How well do first-principles methods describe Sb3O2F5 (P2/c)?

Volume
- calculated, HSE06+D3: 16.56 Å³/atom
- calculated, r2SCAN+rVV10: 16.33 Å³/atom
- experiment: 16.76 Å³/atom (diffraction)